First-principles data

compound; symmetry; case; method; result; measured
tungstenite (WS2); P63/mmc; two-dimensional structure, N = 3 layers; rev-vdW-DF2; "average nearest-neighbor distance ⟨d_NN⟩ 2.417 angstrom; vertical height h between the lowest and highest atoms 15.60 angstrom; average layer spacing d_avg 6.221 angstrom"; -
cubic perovskite SrTiO3; -; -; AM05+U; volume 12 Å³ per atom; volume = 11.91 Å³/atom (diffraction)